DFT results

Pd<sub>2</sub>CuAl (P4/mmm) was studied in DFT (LDA), where its calculated E<sub>gap</sub> equals 0.00 eV. ordered Al<sub>0.8</sub>Ga<sub>0.2</sub>N (I-4) was studied in hybrid DFT (HSE06), where its calculated lowest direct band-gap energy E<sub>dir</sub> equals 4.976 eV. Zr3NiGe2Si2 (Pmm2) (at 20 GPa) was studied in DFT (r2SCAN), where its density of states within about 0.2 eV of the Fermi energy equals 0.341 states/eV per atom. Mg<sub>2</sub>AgF<sub>5</sub> (Cmcm) ((001)-plane biaxial strain: -2%) was studied in DFT (r2SCAN), where its atomic volume equals 12.1 Å³ per atom. NbPd<sub>2</sub>Au (R-3m) (fixed VPd<sub>2</sub>Au cell) was studied in rev-vdW-DF2, where its calculated E<sub>gap</sub> equals 0.00 eV. V6AlSn (P3) was studied in DFT-PBEsol, where its density of states within about 0.4 eV of the Fermi energy equals 1.298 states/eV per atom, its frequency of the highest optical mode at Γ in the computed cell equals 378.7 1/cm and its ΔE vs. Pm-3 order equals -16.96 meV atom⁻¹. Within DFT-PBEsol, NbC (P6<sub>3</sub>/mmc) is found to have an atomic volume of 11.0 Å³ per atom. In experiments on NbC (Fm-3m), the volume is 11.16 Å³/atom (diffraction). Within PET-OMat-S (machine-learned potential), MgCoIr<sub>2</sub>B (P4/mmm) is found to have a bulk modulus of 178 GPa. Within DFT (r2SCAN), Mg2Hg2Zn3S7 (Cm) is found to have a ⟨d⟩ from the Hg site to its 4 NNs of 2.560 Å. GaAl<sub>2</sub>As<sub>3</sub> (P3m1) (+3.6% (0001) biaxial strain, out-of-plane dimension fixed) was studied in MGGAC, where its m<sub>e</sub>* equals 0.20 m_e. Within N12-SX, In<sub>2</sub>AsPS<sub>6</sub> (Pmmm) (remark: doubtful: it includes the strain energy of another functional's geometry) is found to have a ΔE vs. Imm2 order of -0.299 meV atom⁻¹. Within DFT-PBEsol, Au2Ge3 (P63/mmc) is found to have a cell parameter a of 4.271 Å, a c-axis lattice parameter of 12.46 Å, a volumetric mass density of 10.32 g/cm^3 and a mean nearest-neighbour (NN) spacing of 2.646 Å. Within hybrid DFT (HSE06), In2AlAs3 (I4/mmm) (remark: without LO-TO splitting) is found to have an ω<sub>max</sub>(Γ) of 233 1/cm. TaPt<sub>6</sub>Ga (P4/mmm) was studied in MACE-MPA-0 (machine-learned potential), where its atomic volume equals 15.6 Å³ per atom. Sc4Ni6SiGe (P-3m1) was studied in WC, where its density of states within about 0.4 eV of the Fermi energy equals 0.627 states/eV per atom. Within rev-vdW-DF2, TeSe3O8 (Pm) (+2% uniaxial strain along [010]) is found to have an atomic volume of 14.6 Å³ per atom. BaSrAg2P2 (P-3m1) was studied in DFT-PBEsol, where its formation energy equals -0.79 eV atom⁻¹. SnMoS<sub>4</sub> (Pmma) ((010)-plane biaxial strain: -0.8%) was studied in rev-vdW-DF2, where its cell parameter a equals 10.66 Å, its b lattice parameter equals 3.412 Å, its c-axis lattice parameter equals 6.514 Å, its volumetric mass density equals 4.807 g/cm^3, its mean nearest-neighbour (NN) spacing equals 2.439 Å and its shortest center-to-vertex distance in the S coordination polyhedron equals 2.358 Å. MgBe<sub>4</sub>SSe<sub>4</sub> (R3m) ((10-10)-plane biaxial strain: +2%) was studied in DFT-PBEsol, where its m<sub>e</sub>* equals 0.38 m_e. RhIn<sub>2</sub> (Fm-3m) was studied in DFT (r2SCAN), where its atomic volume equals 21.1 Å³ per atom. Within DFT-PBEsol, In2SnGeTe4 (P1) is found to have a density of states within about 0.4 eV of the Fermi energy of 0.410 states/eV per atom and a ΔE vs. P2/m order of -1.696 meV atom⁻¹. Within DFT (r2SCAN), ordered SnPbS<sub>0.5</sub>Se<sub>1.5</sub> (P3m1) is found to have an atomic volume of 34.6 Å³ per atom. Within hybrid DFT (HSE06), WV<sub>3</sub>S<sub>2</sub>Se<sub>6</sub> (P3m1) is found to have a magnetic moment of 0.25 μB per atom. Y<sub>2</sub>Pd<sub>3</sub>ZnSi<sub>4</sub> (P-4m2) was studied in PET-OMAD-S (machine-learned potential), where its bulk modulus equals 126 GPa. Within MACE-MPA-0 (machine-learned potential), Sc<sub>2</sub>RuIr (Fm-3m) is found to have a shear modulus (VRH average) of 81.83 GPa, an E<sub>Hill</sub> of 210.3 GPa, an elastic modulus C<sub>11</sub> of 302.1 GPa, an elastic modulus C<sub>12</sub> of 93.07 GPa, an elastic modulus C<sub>44</sub> of 69.42 GPa and a ν<sub>VRH</sub> of 0.285. Within hybrid DFT (HSE06), MnCo<sub>2</sub>B<sub>4</sub> (Immm) is found to have a magnetic moment of 0.50 μB per atom. InSeBr (P6<sub>3</sub>mc) was studied in r²SCAN+D4, where its m<sub>e</sub>* equals 0.52 m_e. MnAg5Al (P4/mmm) was studied in hybrid DFT (HSE06), where its atomic volume equals 18.4 Å³ per atom. Mg<sub>4</sub>CoSTe<sub>4</sub> (I-4) was studied in AM05 (remark: doubtful: it includes the strain energy of another functional's geometry), where its formation energy equals -0.62 eV atom⁻¹. Within DFT (r2SCAN), Ti<sub>4</sub>InN<sub>2</sub>S (P-6m2) is found to have a formation energy of -1.50 eV atom⁻¹. Within DFT-PBEsol, Li (I4/mmm) is found to have an atomic volume of 20.2 Å³ per atom. When Li (Im-3m) is measured, the volume is 21.05 Å³/atom (20 K, diffraction). Na2CO3 (P63/mmc) was studied in G0W0+BSE, where its binding energy of the lowest zero-momentum exciton equals 1.912 eV and its n(589 nm) with excitonic effects equals 1.562. In experiments on Na2CO3 (phase not stated), the refractive index is 1.535 (single listed value).